Calculated properties

We ran HSE06 hybrid DFT on ScGa2BAs4 (space group Pm) and found that its calculated minimum direct band gap is 0.993 eV. We ran DFT (PBE) on the indium aluminum gallium oxide InAl2GaO6 (space group #8) and found that its calculated minimum direct band gap is 2.779 eV. We ran DFT (PBEsol) on a nanosheet of As2Se3 and found that its calculated minimum direct band gap is 0.836 eV. We ran r2SCAN0 on PbZn5S3Se3 (space group #8) (in the unit cell of PbCd5S3Se3) and found that its calculated minimum direct band gap is 3.401 eV. We ran r2SCAN meta-GGA on K2BiNbO6 (space group Fm-3m) (on the lattice of K2TaNbO6) and found that its calculated minimum direct band gap is 1.430 eV. We ran PBE0@PBE on CaCdSi2O6 (space group #15) and found that its calculated minimum direct band gap is 6.551 eV. When Ga4Al2P5As (space group Pmm2) (-1% uniaxial strain along [010]) is calculated with PBE0@PBE, the calculated minimum direct band gap is 2.835 eV. When the barium calcium zirconium oxide BaCaZr2O6 (space group #38) is calculated with DFT (PBE), the calculated minimum direct band gap is 3.727 eV. When BiAsN2F2 (space group #15) ([001], [010] shear strain component = +1.5%) is calculated with PBE0@PBE, the calculated minimum direct band gap is 3.924 eV. When a nanosheet of ordered ZrS0.25Se1.75 (biaxial strain ε∥ = -1.5%) is calculated with HSE06@PBE, the calculated minimum direct band gap is 1.248 eV. We ran PBEsol+SOC on cubic perovskite LiNbO3 and found that its calculated minimum direct band gap is 2.339 eV. As measured, LiNbO3 (R3c) has a smallest direct gap of 3.9 eV (single crystal, 298 K, direct transition). When 2H-SnS2 is calculated with HSE06 hybrid DFT, the calculated minimum direct band gap is 2.628 eV. As measured, it has a smallest direct gap of 2.88 eV (CdI2 type, single crystal, forbidden direct transitions, optical absorption). We ran HSE06@PBE on the lead tin arsenide PbSnAs2 (space group #160) (remark: doubtful: the step to a band edge, which was taken from another method's bands, may not hold here) and found that its calculated minimum direct band gap is 0.789 eV. When NaBiSSe (space group #109) (-1.5% (110) biaxial strain) is calculated with HSE06@PBE, the calculated minimum direct band gap is 1.135 eV. We ran PBE0@PBE on orthorhombic GeS (+1% (100) biaxial strain) and found that its calculated minimum direct band gap is 2.611 eV. Measurements on unstrained GeS (Pnma) find a smallest direct gap of 1.59 eV (single crystal, 295 K, photoreflectance). We ran GW (G₀W₀@PBE) on SiGe (space group I-4m2) (-2.4% biaxial strain in the (001) plane) and found that its calculated minimum direct band gap is 1.157 eV.